First-principles data

We ran DFT-PBEsol on hafnium titanium carbide (HfTiC) (R3m) and found that its density of states within about 0.2 eV of the Fermi level is 0.573 states/eV per atom, its mean Fermi velocity is 3.261 10⁵ m/s, its shear modulus (Hill average) is 82.01 GPa, its Young's modulus (Hill average) is 206.5 GPa, its elastic constant C11 is 312.8 GPa and its elastic constant C12 is 74.78 GPa.
We ran DFT-PBEsol on the Hf-Ag-In compound HfAg₂In (Fm-3m) (constrained to the HfCu₂In lattice) and found that its density of states within about 0.2 eV of the Fermi level is 0.297 states/eV per atom and its mean Fermi velocity is 7.792 10⁵ m/s.
When vanadium ruthenium silicide (VRuSi) (F-43m) is calculated with LDA+SOC, the density of states within about 0.2 eV of the Fermi level is 1.485 states/eV per atom and the mean Fermi velocity is 2.275 10⁵ m/s.
When δ-tungsten carbide ((10-10) biaxial strain, ε = +0.75%) is calculated with DFT (r2SCAN), the density of states within about 0.2 eV of the Fermi level is 0.126 states/eV per atom, the Drude plasma energy (mean over directions) is 3.038 eV, the resistivity times mean free path, ρλ (mean over directions) is 29.75 10⁻¹⁶ Ω m², the energy relative to the unstrained cell is 3.321 meV/atom and the mean in-plane stress, positive in tension is 6.787 GPa.
We ran DFT (LDA) on InBAs2 (P-4m2) (remark: doubtful) and found that its density of states within about 0.2 eV of the Fermi level is 0.040 states/eV per atom.
When hcp magnesium (P6₃/mmc) is calculated with DFT (r2SCAN), the density of states within about 0.2 eV of the Fermi level is 0.386 states/eV per atom and the mean Fermi velocity is 9.514 10⁵ m/s.
When Zr₂AlN MAX phase is calculated with DFT-PBE, the density of states within about 0.2 eV of the Fermi level is 0.374 states/eV per atom.
When hexagonal PtSn is calculated with revPBE, the density of states within about 0.2 eV of the Fermi level is 0.361 states/eV per atom and the mean Fermi velocity is 9.882 10⁵ m/s.
When tr3-calcium disilicide (+1.2% strain applied along the [11-20] axis) is calculated with DFT (r2SCAN), the density of states within about 0.2 eV of the Fermi level is 0.189 states/eV per atom, the mean Fermi velocity is 4.096 10⁵ m/s, the Drude plasma energy (mean over directions) is 2.147 eV, the resistivity times mean free path, ρλ (mean over directions) is 50.27 10⁻¹⁶ Ω m², the energy relative to the unstrained cell is 1.146 meV/atom and the uniaxial stress, positive in tension is 1.383 GPa.
As measured, unstrained In (I4/mmm) has a plasma energy of 10.9 eV (unrestricted Drude plus two-Lorentz fit). We ran DFT-PBE on In (I4/mmm) (+1% uniaxial strain along [100]) and found that its density of states within about 0.2 eV of the Fermi level is 0.467 states/eV per atom, its mean Fermi velocity is 14.25 10⁵ m/s, its Drude plasma energy (mean over directions) is 10.06 eV, its resistivity times mean free path, ρλ (mean over directions) is 7.429 10⁻¹⁶ Ω m², its energy relative to the unstrained cell is 0.000 meV/atom and its uniaxial stress, positive in tension is 0.069 GPa.
We ran DFT (r2SCAN) on Heusler ScAu₂Al and found that its density of states within about 0.2 eV of the Fermi level is 0.425 states/eV per atom and its mean Fermi velocity is 7.369 10⁵ m/s.
We ran LAK on B2 CoAl (Pm-3m) and found that its density of states within about 0.2 eV of the Fermi level is 0.333 states/eV per atom and its mean Fermi velocity is 3.014 10⁵ m/s.
When TiN (Fm-3m) is measured, the plasma energy is 7 eV. We ran DFT-PBEsol on titanium nitride (TiN) and found that its density of states within about 0.2 eV of the Fermi level is 0.401 states/eV per atom, its mean Fermi velocity is 7.356 10⁵ m/s, its Drude plasma energy (mean over directions) is 7.912 eV and its resistivity times mean free path, ρλ (mean over directions) is 5.961 10⁻¹⁶ Ω m².
Measurements on unstrained TiSi2 (Fddd) find a plasma energy of 4.2 eV (optical). We ran DFT-PBEsol on C54 TiSi2 (Fddd) (+0.75% uniaxial strain along [010]) and found that its density of states within about 0.2 eV of the Fermi level is 0.364 states/eV per atom, its Drude plasma energy (mean over directions) is 5.153 eV, its resistivity times mean free path, ρλ (mean over directions) is 12.08 10⁻¹⁶ Ω m², its energy relative to the unstrained cell is 0.772 meV/atom and its uniaxial stress, positive in tension is 2.425 GPa.
When molybdenum titanium carbide (MoTiC₂) (P-3m1) is calculated with PBE+SOC, the density of states within about 0.2 eV of the Fermi level is 0.497 states/eV per atom and the mean Fermi velocity is 3.076 10⁵ m/s.
When B2 ScAg (P = 7.5 GPa) is calculated with DFT-PBEsol, the density of states within about 0.2 eV of the Fermi level is 0.812 states/eV per atom, the mean Fermi velocity is 4.563 10⁵ m/s, the Drude plasma energy (mean over directions) is 5.256 eV and the resistivity times mean free path, ρλ (mean over directions) is 9.391 10⁻¹⁶ Ω m².
Measurements on MoB (I41/amd) find a Young's modulus of 345 GPa (α, 298 K). We ran DFT-PBEsol on molybdenum monoboride (MoB) (I4₁/amd) and found that its density of states within about 0.2 eV of the Fermi level is 0.333 states/eV per atom, its shear modulus (Hill average) is 217.6 GPa, its Young's modulus (Hill average) is 534.9 GPa, its elastic constant C11 is 583.9 GPa, its elastic constant C12 is 208.2 GPa and its elastic constant C13 is 197.4 GPa.
When TiRuGe (P4/nmm) is calculated with DFT-PBE, the density of states within about 0.2 eV of the Fermi level is 0.457 states/eV per atom.
When titanium indium germanide (Ti₂InGe) (P6₃/mmc) is calculated with DFT-PBE, the density of states within about 0.2 eV of the Fermi level is 0.624 states/eV per atom.
When B1 yttrium monoselenide is calculated with DFT-PBE, the density of states within about 0.2 eV of the Fermi level is 0.521 states/eV per atom, the mean Fermi velocity is 8.116 10⁵ m/s, the shear modulus (Hill average) is 31.10 GPa, the Young's modulus (Hill average) is 82.51 GPa, the elastic constant C11 is 193.5 GPa and the elastic constant C12 is 22.11 GPa.
When the Mo-Rh-Al compound Mo₂RhAl₅ (P4/mmm) is calculated with DFT (r2SCAN), the density of states within about 0.2 eV of the Fermi level is 0.701 states/eV per atom, the shear modulus (Hill average) is 71.84 GPa, the Young's modulus (Hill average) is 188.2 GPa, the elastic constant C11 is 230.4 GPa, the elastic constant C12 is 160.2 GPa and the elastic constant C13 is 112.3 GPa.
When Ru2Si (P-62m) (on the lattice of Pd2Si) is calculated with DFT (LDA), the density of states within about 0.2 eV of the Fermi level is 1.297 states/eV per atom and the largest spin moment on one atom is 0.000 μB.
We ran DFT (r2SCAN) on the Pt-Ag-Cu compound PtAgCu₂ (I-4m2) and found that its density of states within about 0.2 eV of the Fermi level is 0.325 states/eV per atom, its mean Fermi velocity is 8.009 10⁵ m/s, its shear modulus (Hill average) is 33.23 GPa, its Young's modulus (Hill average) is 93.46 GPa, its elastic constant C11 is 180.9 GPa and its elastic constant C12 is 165.9 GPa.
When the Ca-Cu compound CaCu₅ (P6/mmm) (constrained to the SrCu₅ lattice) is calculated with DFT (r2SCAN), the density of states within about 0.2 eV of the Fermi level is 0.381 states/eV per atom.